Calculated properties

We ran GGA-PBE on Y3AlO6 (Cm) (+0.75% shear strain between [100] and [010]) and found that its E(ε) − E(0) is 0.232 meV per atom and its shear stress is 0.712 GPa.
We ran LDA on chalcopyrite cadmium germanium arsenide (+0.75% biaxial strain in the (001) plane) and found that its E(ε) − E(0) is 0.722 meV per atom and its mean in-plane normal stress in the tension-positive convention is 0.628 GPa.
We ran r²SCAN on NaLuO2 (R-3m) and found that its theoretical E_gap is 4.42 eV.
We ran MACE-MPA-0 (machine-learned potential) on ordered PbTe0.5S2.5 (C2/c) and found that its lowest q = 0 optical phonon frequency ν_opt (minus sign if imaginary) is -246.8 cm⁻¹.
When CsLuC2O6 (C2/c) (at 20 GPa) is calculated with GGA-PBEsol, the lowest q = 0 optical phonon frequency ν_opt (minus sign if imaginary) is 41.16 cm⁻¹, the mean electronic dielectric constant ε∞ is 3.467 and the directionally averaged long-wavelength refractive index is 1.862.
When cubic perovskite barium titanium oxide (+1.12% shear strain between [001] and [110]) is calculated with rigid-ion Morse (force field), the E(ε) − E(0) is 0.655 meV per atom and the shear stress is 1.462 GPa.
We ran GGA-PBEsol on Pb2ZrGeN4 (Cm) and found that its minimum first-shell distance around Ge is 1.838 Å and its maximum first-shell bond length around germanium is 1.883 Å.
When ordered In0.25Ga0.5Al0.25As (P-4m2) is calculated with PET-OMAD-S+D3(BJ) (machine-learned potential), the atomic volume is 23.4 Å³ per atom.
When hafnium dioxide (P3_221) is calculated with GGA-PBE, the atomic volume is 24.5 Å³ per atom. As measured, HfO2 (P21/c) has a volume of 11.53 Å³/atom (diffraction).
We ran GGA-PBEsol on Mg2SO (P4/mmm) (-1% biaxial strain in the (001) plane) and found that its strain along the (001) plane normal is 0.526 %.
We ran PBEsol0 on aluminium tantalate (Cmc2_1) (+3% uniaxial strain along [001], other dimensions held) and found that its theoretical E_gap is 5.79 eV.
We ran MACE-MPA-0 (machine-learned potential) on Ga3P2Sb (P2/m) and found that its atomic volume is 19.1 Å³ per atom.
We ran GGA-PBEsol on La2NiSiS6 (P4/mmm) (at 15 GPa) and found that its volume strain εV is -11.02 %.
When ordered Ga0.5Al0.5N (C2/m) (on the lattice of ScAlN2) is calculated with HSEsol, the theoretical Eg^dir is 2.566 eV.
When Pb2ZrTiO6 (I4/m) is calculated with GGA-PBEsol, the theoretical Eg^dir is 2.229 eV.
We ran PET-OMat-S (machine-learned potential) on RuCoSi4 (R-3m) (at 2.5 GPa) and found that its atomic volume is 13.8 Å³ per atom.
We ran HSE06+D3(BJ) on MgSnO2 (P4mm) (at 2 GPa) and found that its theoretical Eg^dir is 2.614 eV.
We ran GGA-PBEsol on Ba2OS (R-3m) and found that its lattice parameter along the a axis is 4.149 Å, its unit cell dimension c is 20.62 Å, its crystal density is 5.229 g cm⁻³ and its average nearest-neighbor distance is 2.887 Å.
When CrFeCl4 (Cm) is calculated with rev-vdW-DF2, the atomic volume is 21.0 Å³ per atom.
We ran GGA-PBE on V2O (C222) and found that its density of states within about 0.2 eV of the Fermi energy is 0.921 states/eV per atom and its mean Fermi velocity ⟨vF⟩ is 1.838 10⁵ m/s.
We ran r²SCAN on ordered Sn0.5Ge0.4Si0.1 (Cm) (+2% uniaxial strain along [010]) and found that its lattice parameter along the a axis is 14.24 Å, its b lattice parameter is 4.392 Å, its unit cell dimension c is 10.51 Å, its crystal density is 5.301 g cm⁻³, its average nearest-neighbor distance is 2.553 Å and its minimum first-shell distance around Sn is 2.622 Å.
When manganese diselenide (Pa-3) (no spin) is calculated with LDA (remark: doubtful: it includes the strain energy of another functional's geometry), the energy referenced to the solution from a ferromagnetic initial guess is 121.2 meV per Mn atom.
When B1 sodium bromide (+1.2% biaxial strain in the (001) plane) is calculated with GGA-PBE (remark: without LO-TO splitting), the ω_max(Γ) is 135 cm⁻¹. When NaBr (Fm-3m) is measured, the highest zone-centre phonon is 135 cm⁻¹ (film, far-infrared transmission).
We ran PBE+D3 on CuAu-type LiBi and found that its mean Fermi velocity ⟨vF⟩ is 13.88 10⁵ m/s.